Q: What does r2SCAN meta-GGA give for NaYZnWO$_6$ in P2$_1$?
A: The bulk modulus K is 142 GPa.

Q: What does r2SCAN meta-GGA give for the (110) facet of Zn$_7$BeIn$_8$Al$_8$O$_{32}$ in Fmm2?
A: The E$_{surf}$ is 1.25 J/m².

Task: estimate the r2SCAN meta-GGA result for the (001) facet of DyNiSi$_2$ in Cmcm (no spin).
Answer: E$_{surf}$ 1.50 J/m²

Task: estimate the HSE06 hybrid DFT result for CoAl$_{24}$B$_7$N$_{32}$ in P1.
Answer: calculated E$_g$ 1.97 eV

Experimentally, Ca2CuO2Cl2 (I4/mmm) has an ordered moment of 0.25 μB (for Cu, neutron diffraction).
Task: estimate the r2SCAN+rVV10 result for Ca$_2$CuO$_2$Cl$_2$ (calcium copper oxychloride) in I4/mmm.
Answer: largest atomic magnetic moment 0.50 μ_B, saturation magnetisation μ_0M_s 0.00 T and energy of the lowest non-ferromagnetic order relative to the ferromagnetic state -83 meV per magnetic atom

Task: estimate the r2SCAN meta-GGA result for Zr$_5$Sn$_4$ in P6$_3$/mcm.
Answer: mean formation energy of a set of vacancies 1.08 eV

Task: estimate the r2SCAN meta-GGA result for Nb$_3$Se$_3$S in P6$_3$/m.
Answer: cell volume per atom 20.9 Å^3/atom

Q: What does BEEF-vdW, on RPBE's structures give for the (001) facet of Ag$_3$Sb in Pmmn?
A: The E$_{ads}$(H) from BEEF-vdW is 0.37 eV, the BEEF-vdW-computed energy of adsorption for OOH is 3.69 eV and the ΔE_H* − ΔE_OOH* (BEEF-vdW) is -3.32 eV.

Task: estimate the the study of a defect (r2SCAN+rVV10, against HSE06's band edges) result for an interstitial H atom ($\mathrm{H_{i}}$) in Ge$_2$As$_2$Se$_5$ in P$\bar{3}$m1.
Answer: formation energy of the defect with the Fermi level at mid-gap, under growth conditions that favour it 0.69 eV

Task: estimate the r2SCAN+rVV10, without spin-orbit coupling, at 300 K result for RaLaAuS$_3$ in Cmcm.
Answer: electron effective mass for density of states calculations 0.32 m0 and hole DOS mass 1.03 m0

Q: What does r2SCAN+rVV10 give for NbV$_3$C$_2$ in Imma?
A: The E$_f$ is -0.49 eV/atom.

Task: estimate the HSE06 hybrid DFT result for scheelite-type potassium perruthenate.
Answer: calculated E$_g$ 1.62 eV

Task: estimate the r2SCAN+rVV10 result for Ca$_3$Lu$_4$O$_9$ in R3.
Answer: cell volume per atom 14.2 Å^3/atom

Q: What does r2SCAN meta-GGA give for the (100) facet of Pb$_7$In$_{16}$SnO$_{40}$ in Fmm2?
A: The E$_{surf}$ is 0.82 J/m².

Q: What does r2SCAN meta-GGA give for Ba$_5$Si$_8$O$_{21}$ in C2/c?
A: The total magnetic moment per atom is 0.00 μB/atom.

Q: What does r2SCAN meta-GGA give for ScZr$_2$Sn in Cmcm?
A: The cell volume per atom is 23.8 Å^3/atom.

Task: estimate the r2SCAN meta-GGA result for Li$_5$Ga$_4$ in P$\bar{3}$m1.
Answer: total magnetic moment per atom 0.00 μB/atom

Task: estimate the the study of a defect (r2SCAN, against HSE06's band edges) result for an interstitial Be atom ($\mathrm{Be_{i}}$) in β-silicon nitride in P6$_3$/m.
Answer: formation energy of the defect with the Fermi level at mid-gap, under growth conditions that favour it 5.40 eV and interstitial E$_f$ at E$_F$ = E$_g$/2 (elemental chemical potential) 4.29 eV

Task: estimate the r2SCAN meta-GGA result for NiCoAs$_2$S$_2$ in P2$_1$.
Answer: rigidity modulus 87 GPa and Young's modulus E 211 GPa

Task: estimate the r2SCAN meta-GGA result for the (112) facet of WPd$_3$ in I4/mmm.
Answer: E$_{surf}$ 2.03 J/m²

Task: estimate the r2SCAN meta-GGA result for SrGa2S4 in Cccm.
Answer: total magnetic moment per atom 0.00 μB/atom

Q: What does a search for surface states (r2SCAN) give for Ga3AlP4 in I-42m (remark: may differ on a face or cut of like energy)?
A: The calculated surface E$_g$ with a semi-local functional is 1.42 eV.

Task: estimate the r2SCAN, against HSE06's band edges result for a Fe atom occupying a Sc lattice site ($\mathrm{Fe_{Sc}}$) in Bi$_3$ScS$_6$ in R$\bar{3}$.
Answer: position of the defect's donor level below E$_{CBM}$ 1.85 eV, E$_A$ − E$_V$ 1.44 eV and deepest defect level measured from the nearest band edge 1.00 eV

Task: estimate the HSE06 with spin-orbit coupling where it matters, at 300 K result for HgZn3S4 in P-43m.
Answer: HSE06 density-of-states hole mass m$_{dh}$ 1.72 m0

Q: What does r2SCAN+rVV10 give for HfNbTe$_4$ in P$\bar{3}$m1 (remark: the magnetic order is undecided)?
A: The largest atomic magnetic moment is 0.43 μ_B, the saturation magnetisation μ_0M_s is 0.04 T, the absolute value of the spin polarization at E$_F$ is 1 % and the energy of the lowest non-ferromagnetic order relative to the ferromagnetic state is 0.0 meV per magnetic atom.

In experiments on Bi2Te2Se (R-3m), the band gap is 0.3 eV.
Task: estimate the HSE06 hybrid DFT result for tetradymite-type Bi2Te2Se in R-3m.
Answer: calculated E$_g$ 0.56 eV

Task: estimate the r2SCAN meta-GGA result for the (100) facet of AgCdSb in F$\bar{4}$3m.
Answer: E$_{surf}$ 0.42 J/m²

Task: estimate the r2SCAN+rVV10 result for SbC$_2$N$_2$H$_5$F$_6$ in P2$_1$/c.
Answer: total magnetic moment per atom 0.00 μB/atom

Task: estimate the r2SCAN+rVV10 result for Dy$_5$CoBi$_2$ in Pnma.
Answer: cell volume per atom 26.7 Å^3/atom

Task: estimate the vdW-DF3-opt2 result for SbTe in P$\bar{3}$m1.
Answer: crystallographic density D$_x$ 6.43 g cm⁻³, decomposition energy (negative if stable) 1 meV/atom and DOS at the Fermi level 0.02 per eV per atom

Q: What does the study of a defect in DD-RSH-CAM (with r2SCAN+rVV10's lattice and size correction) give for an interstitial Li atom ($\mathrm{Li_{i}}$) in α-phosphorus sesquisulfide in Pnma?
A: The DD-RSH-CAM donor transition level below the conduction band minimum is 0.89 eV, the E$_A$ − E$_{VBM}$ of the defect (DD-RSH-CAM) is 3.31 eV and the deepest defect level from the nearest band edge (DD-RSH-CAM) is 0.89 eV.

Q: What does r2SCAN meta-GGA give for the (001) facet of ThFeAl$_4$ in Pmma?
A: The electron work function is 3.46 eV.